Computed values

intermetallic CoNiPt2 (I4/mmm) | MACE-MPA-0 (machine-learned potential) | bulk elastic modulus: 237 GPa
ordered LiCl0.8Br0.2 (I4/mmm), Br_Cl (q = 0) (site 1 of 2), 50-atom supercell, referenced to the pure elements | LDA (remark: doubtful: it includes the strain energy of another functional's geometry) | defect formation enthalpy ΔHf: 0.4 eV
intermetallic Ag2Al5 (R-3m), Vac_Al (q = 0) (site 1 of 3), 28-atom simulation cell, Al-rich chemical potentials | vdW-DF-cx (remark: doubtful: it includes the strain energy of another functional's geometry) | defect formation enthalpy ΔHf: 0.8 eV
zinc-blende Si0.5Ge0.5(110) slab (F-43m), H-terminated 3.9 Å slab | PBE0@PBE | theoretical band-gap energy: 3.5 eV; vs measured: Si0.5Ge0.5 (alloy, amorphous): optical gap = 1.43 eV (film, hydrogenated a-Si,Ge:H, about 50 at.% Ge, magnetron sputtered, Tauc plot)
BaSr3Ca2Mo2O12 (P-4m2) | HSE06@PBE | theoretical band-gap energy: 3.9 eV
LaB5C (P4mm) | PET-MAD-S 1.6 (machine-learned potential) (remark: without LO-TO splitting) | highest phonon wavenumber at q = 0 (without LO–TO splitting): 1183 cm^-1
ordered In0.5Ga0.5As0.75Sb0.125P0.125 (Pm) | RPBE+D3 (remark: doubtful: it includes the strain energy of another functional's geometry) | E_f: -0.3 eV/atom
ordered Cs0.5Na0.5F (R-3m) | PBE | CBM effective mass: 0.44 m₀
ordered In0.5Ga0.5P0.5As0.5 (Pmm2) | r2SCAN | theoretical maximum gap around the Fermi energy: 0.515 eV | theoretical energy gap between occupied and unoccupied states: 0.515 eV
magnesium zirconium antimonide (MgZrSb2) (R-3m), (11-20) surface plane, d_slab = 4.0 Å | PBEsol | surface formation energy: 0.7 J m⁻²
tantalum carbide (P3m1), Vac_Ta (q = 0) (site 1 of 5), 30-atom simulation cell, C-rich chemical potentials | PET-MAD-S 1.6 (machine-learned potential) | defect formation enthalpy ΔHf: 3.6 eV
AlAsS2Se2 (P-4), Sb_As, 1-in-4 replacement | PBE+D3(BJ) | cell length a: 6.160 Å | cell parameter along the c axis: 8.416 Å | ⟨dNN⟩ (dopant site, 4-fold coordination): 2.465 Å | change in cell volume per atom: 2.316 %
scandium indium gallium nitride (Sc2In3GaN6) (P4mm), Cd_Sc (site 1 of 2), 1-in-8 replacement | PBE | energy of substitution: 5.7 eV
ordered PtS0.5SeTe0.5 (Pm), N_Se (site 1 of 2), 1-in-8 replacement | PBE+D3(BJ) | energy of substitution: 3.5 eV
cadmium indium gallium oxide (CdInGaO4) (Imma), Vac_In (q = 0), 28-atom supercell, referenced to the pure elements | PBEsol (remark: doubtful: it includes the strain energy of another functional's geometry) | defect formation enthalpy ΔHf: 8.7 eV
Zr3Ru2WSi3 (Amm2) | LDA (remark: doubtful: it includes the strain energy of another functional's geometry) | formation energy referenced to the P-62m phases of ZrRuSi and ZrWSi: -36.83 meV atom⁻¹
silica(010) slab (Pna21), d_slab = 7.1 Å | PET-OMat-S+D3(BJ) (machine-learned potential) | surface formation energy: 2.1 J m⁻²; vs measured: SiO2 (phase not stated): mean surface energy = 0.2577 J/m² (powder, filler surface in air, sum of dispersion and polar components, gravimetric wetting measurement)
tantalum niobium carbide (Ta2NbC3) (P-3m1) | PBE | elastic stiffness c33: 543.3 GPa | elastic stiffness c44: 246.8 GPa | νH: 0.228 | longitudinal sound velocity vl (polycrystalline): 7.020 km s⁻¹ | aggregate shear-wave velocity VS: 4.167 km s⁻¹ | θD from elastic constants: 613.4 K
CoCu (R-3m), (11-20) surface, 7.4 Å film | PBEsol | mean nearest-neighbour distance: 2.378 Å | film thickness t from the outermost nuclear positions: 6.160 Å | separation of the closest pair of atoms: 2.307 Å
NiAs-type nickel bismuthide(10-10) slab (P63/mmc), d_slab = 3.6 Å | LDA (remark: doubtful: it includes the strain energy of another functional's geometry) | surface formation energy: 0.9 J m⁻²
B2 PdAl(110) slab (Pm-3m), d_slab = 6.5 Å | PBEsol | density of electronic states g(E) within roughly 0.2 eV on either side of the Fermi level: 0.412 states/eV per atom
LaScSi (I4/mmm), (100) surface, 6.5 Å film | PBE | surface formation energy: 1.2 J m⁻²
C2Si (P3m1), (11-20) surface, 5.9 Å film | r2SCAN | surface formation energy: 1.6 J m⁻²
trigonal tellurium | PET-MAD-S 1.6 (machine-learned potential) | volume: 37 Å³ per atom; vs measured: volume = 33.94 Å³/atom (diffraction)